First-principles data

Compound & Symmetry & System & Theory & Remark & Result & measured \\
\hline
BiSb$_{3}$Se$_{3}$Te$_{3}$ & - & neutral Se antisite on the Sb site (next to 3 Se and 3 Te) in a sheet, 20-atom cell, from the pure elements & PBEsol+D3(BJ) & doubtful: it includes the strain energy of another functional's geometry & energy of formation 1.4 eV & - \\
orthorhombic ordered In$_{0.5}$Al$_{0.5}$As$_{0.5}$Sb$_{0.5}$ & Pmm2 & - & PBE & - & K$_{0}$ 46 GPa & - \\
orthorhombic PdLi$_{2}$O$_{2}$ & Immm & neutral O self-interstitial, 45-atom cell & HSE06@PBE & - & computed maximum bandgap in the neighbourhood of the Fermi energy 1.963 eV; computed E$_{LUMO}$ − E$_{HOMO}$ 1.963 eV & - \\
CoCrS2Br2 & - & neutral Br-on-S antisite (site 2 of 2) in a sheet, 36-atom cell, from the pure elements & PBE & - & energy of formation 0.7 eV & - \\
C54 TiSi$_{2}$ & - & - & PBEsol & - & average DOS within approximately ±0.4 eV of the Fermi level 0.356 states/eV per atom & - \\
rhombohedral ordered Sn$_{0.5}$Ge$_{0.5}$Se$_{0.5}$Te$_{0.5}$ & R3m & - & PBEsol & doubtful: the gap is so narrow that the bands may be inverted & average electron effective mass 0.12 m_e & - \\
monoclinic ordered ZrSn$_{0.5}$Ge$_{0.5}$O$_{4}$ & P2/m & - & rigid-ion Morse (force field) & - & Voigt–Reuss–Hill shear modulus 122.2 GPa; aggregate Young's modulus Y (VRH) 315.8 GPa; highest zone-center phonon frequency of the computed cell 930.0 cm⁻¹; E$_{mix}$ (ref. Sn$_{3}$GeO$_{8}$ and Zr$_{3}$GeO$_{8}$, both P2/m) -0.647 meV/atom & - \\
monoclinic ordered Ga$_{0.2}$Al$_{0.8}$As$_{0.6}$Sb$_{0.4}$ & Cm & - & PBE & - & lattice parameter a 7.260 Å; lattice parameter b 4.193 Å; c lattice constant 17.30 Å & - \\
TaWS2Se2 & P-6m2 & neutral Ta vacancy, 24-atom cell & PBE+D3(BJ) & - & average DOS within approximately ±0.4 eV of the Fermi level 0.382 states/eV per atom & - \\
Ni2GeSi & Pmm2 & - & PBEsol & - & average DOS within approximately ±0.2 eV of the Fermi level 0.308 states/eV per atom; average electron speed at the Fermi level 5.836 10⁵ m/s & - \\
B-Ta$_{2}$O$_{5}$ (001) surface & - & 5.4 Å film & HSE06@PBE & - & IP 8.6 eV & - \\
monoclinic ordered Hg$_{0.25}$Zn$_{0.75}$S (010) surface & Cm & 3.9 Å film & LAK & - & IP 6.4 eV & - \\
cubic InTe (001) surface & Fm$\bar{3}$m & 6.3 Å film & LDA & doubtful: it includes the strain energy of another functional's geometry & surface energy σ 0.3 J m-2 & - \\
ReO3-type ScF$_{3}$ & - & neutral F vacancy, 32-atom cell & r2SCAN & - & net spin magnetic moment per cell 1 Bohr magnetons; largest on-site spin moment 0.213 Bohr magnetons & - \\
orthorhombic Ti$_{2}$HfN$_{3}$ & Immm & C incorporated on the N sublattice (site 1 of 2), 16.7% C & revPBE & - & average DOS within approximately ±0.4 eV of the Fermi level 0.372 states/eV per atom & - \\
hexagonal WSi2 & P6222 & (0001) surface, 6.6 Å film & r2SCAN & - & mean nearest-neighbor separation 2.515 Å; distance between the top and bottom atomic planes of the slab 4.538 Å; minimum atomic pair distance r$_{min}$ 2.437 Å & - \\
cubic Ga$_{4}$P$_{3}$N & P$\bar{4}$3m & - & optB88-vdW & - & cell volume per atom 19 Å3/atom & - \\
InGaN2 & Cm & - & GFN1-xTB (tight binding) & - & E$_{mix}$ (ref. InN and GaN, both P63mc) -76.05 meV/atom & - \\
orthorhombic Ti$_{2}$N$_{2}$O & Cmc2$_{1}$ & - & PBE & - & direction-averaged optical dielectric constant 5.993 & - \\
HgI2-type ZnCl$_{2}$ & - & two-dimensional crystal, 5 layers & PET-OMAD-S+D3(BJ) (machine-learned potential) & - & energy of cleavage 0.3 J m-2 & - \\
6R-TaS$_{2}$ & R3m & neutral Ta vacancy (site 1 of 2), 24-atom cell, S-rich & r2SCAN & doubtful: it includes the strain energy of another functional's geometry & energy of formation 1.2 eV & - \\
tetragonal FeLaSi (100) surface & P4/nmm & 8.1 Å film & r2SCAN+rVV10 & - & WF 3.3 eV & FeLaSi (P4/nmm): work function 3.2 eV (powder) \\
WSSe & P-3m1 & sheet, 2 layers & PBE+D3(BJ) & - & hole eff. mass (directional harmonic avg.) 0.730 m_e & - \\
RuWO$_{4}$ & - & (010)-oriented film, about 14 Å thick ({110} on the underlying tetragonal axes), with S for the outermost O & PBE & doubtful & WF 5.0 eV & - \\